Fr2H6K3Rb [Cm] by PET-MAD-S 1.6 (machine-learned potential) → transverse sound velocity vt of the polycrystalline aggregate 1.679 km/s, Debye temperature (elastic) 183.6 K
S6SnTiZr [P3m1] by rVV10 → ΔHf -1.19 eV per atom
Ba2SrIn2 [P-3m1] by vdW-DF3-opt2 → ΔHf -0.36 eV per atom
CoFe2Mn2Pd [P2/m] by PBEsol+DMFT → largest persistent d-electron local moment in the paramagnet 3.472 μB, largest instantaneous d-electron local moment 3.652 μB
strontium zincate [P3121] by r²SCAN → hole eff. mass (directional harmonic avg.) 2.451 mₑ, highest Gamma-point phonon wavenumber of the calculated cell 641.9 cm^-1
GeTiO3 [R-3] by r²SCAN (remark: doubtful: two programs disagree under PBEsol) → c 20.29 Å
CsRb2MgBr5 [Immm], +1.5% biaxial strain in the (100) plane by r²SCAN → static relative permittivity 7.0
CdMgTe2 [P-4m2], biaxial ε∥ = +2.4%, (001) plane by PBEsol+D3 → E_strained − E_unstrained 3.681 meV per atom, mean in-plane stress σ∥ (positive = tensile) 0.734 GPa
GaAl2P3 [Imm2] by HSE06 → calculated electronic band gap 2.29 eV
BrH2Lu [R-3m] by optB88-vdW → calculated smallest direct gap 1.915 eV
211 MAX phase vanadium aluminium carbide, (10-10) in-plane biaxial strain of -1.5%, no out-of-plane cell relaxation by optPBE-vdW → density of states within about 0.2 eV of the Fermi energy 0.569 states/eV per atom, E_strained − E_unstrained 7.427 meV per atom, mean in-plane stress σ∥ (positive = tensile) -6.694 GPa
Br6LaRbSn [P312] by PBEsol → second-order elastic constant C44 4.13 GPa, Poisson's ratio from the Hill-averaged bulk and shear moduli 0.351, longitudinal sound speed in the polycrystalline material 1.934 km/s, transverse sound velocity vt of the polycrystalline aggregate 0.926 km/s, Debye temperature (elastic) 90.16 K
AlMoTi3W [I4/mmm] by PBEsol+DMFT → largest persistent d-electron local moment in the paramagnet 0.135 μB, largest instantaneous d-electron local moment 1.759 μB, mass enhancement m*/m 1.107
Al7As3P2Sb2 [R3m] by PET-OMAD-S+D3(BJ) (machine-learned potential) → wavenumber of the lowest-lying optical phonon at the Brillouin zone centre (negative if imaginary) 34.31 cm^-1, lattice thermal conductivity (κxx + κyy + κzz)/3 at 300 K 18.93 W/m·K, phonon thermal conductivity κph in the plane normal to c at 300 K 22.57 W/m·K, lattice thermal conductivity κL along c at 300 K 11.65 W/m·K, mean phonon thermal conductivity κph at 300 K, excluding phonon-isotope scattering 19.07 W/m·K
BaZrAsPO8 [Cm], -2.4% biaxial strain in the (001) plane by EV93 → average high-frequency dielectric constant 3.102, isotropically averaged refractive index n(λ → ∞) 1.761
Nb2Te6Zr [P-31m] by HISS → calculated electronic band gap 0.00 eV
trigonal BaSi2 [P-3m1], +1.5% biaxial strain in the (10-10) plane, other dimensions held by SevenNet-0 (machine-learned potential) → E_strained − E_unstrained 3.168 meV per atom, mean in-plane stress σ∥ (positive = tensile) 1.282 GPa
Rb2CaMgAs2 [P-4m2] by r²SCAN → ΔHf -0.92 eV per atom
AlAs4B3 [R3m], pressure: 10 GPa by r2SCAN+rVV10 → volume per atom 14.6 Å^3/atom
AsRuTa [F-43m] by PBEsol → wavenumber of the lowest-lying optical phonon at the Brillouin zone centre (negative if imaginary) 181.2 cm^-1, birefringence (ne − no) 0.000
beta-ErH2 [Fm-3m] by r²SCAN → net spin moment 0.86 μB/atom
GeNiPd [P4/nmm], -1% axial strain in the [001] direction by r²SCAN → density of states within about 0.2 eV of the Fermi energy 0.159 states/eV per atom, polarization-averaged intraband plasma energy 3.503 eV, basal-plane Drude plasma energy ħω_p 3.577 eV, c-axis Drude plasma frequency 3.350 eV, product of resistivity and electron mean free path, averaged over directions 26.47 10⁻¹⁶ Ω m², ρλ figure of merit for basal-plane transport 24.95 10⁻¹⁶ Ω m²
F6GaHgRb [P312] by N12 (remark: doubtful) → hole eff. mass (directional harmonic avg.) 6.532 mₑ
CN [Pnnm] by HSE06 → volume per atom 6.1 Å^3/atom
A15 AuNb3, biaxial ε∥ = +1%, (110) plane by vdW-DF3-opt2 → volume per atom 17.7 Å^3/atom [experimental value: unstrained AuNb3 (Pm-3n): volume 17.56 Å³/atom (diffraction)]
Al3As2InPSb [Pm] by TASK → hole eff. mass (directional harmonic avg.) 0.252 mₑ
Cs2LiSb [F-43m] by TASK → electron band mass 0.24 mₑ
TaTi2Mo5 [I4/mmm] by HSE06 → ΔHf -0.07 eV per atom
HfS4Sr2 [Pbam] by RS-DDH+SOC → calculated smallest direct gap 2.735 eV
monoclinic AgCNS, +1.5% [010]/[100] shear strain by r²SCAN (remark: doubtful: it relaxed to a cell whose proportions differ from the given one's by over 8%) → E_strained − E_unstrained 0.191 meV per atom, shear component of the stress tensor 0.223 GPa
AgHf [P4/nmm] by r²SCAN → volume per atom 19.3 Å^3/atom
PtS6SnTi [R3], (0001) in-plane biaxial strain of +2.4%, no out-of-plane cell relaxation by r2SCAN+D3(BJ) (remark: doubtful: the cells may differ in a second way, such as a distortion that only some of them made, so their differences needn't come from the stated change) → maximum distance from S to its first-shell neighbors 2.609 Å